Compound, Space group, System, Method, Average volume per atom [Å³ per atom], experimental value
Nb2Si3C5, I-4m2, -, MACE-MPA-0 (machine-learned potential), 11.9, -
Re4Fe2PtCo3, P4mm, -, PET-OMat-S (machine-learned potential), 13.0, -
Au3Cu2La2, C2/m, under 2 GPa pressure, PET-OMAD-S (machine-learned potential), 19.7, -
scandium oxyfluoride (ScOF), Pmmn, -, vdW-DF-cx, 11.7, ScOF (P21/c): volume = 11.46 Å³/atom (diffraction)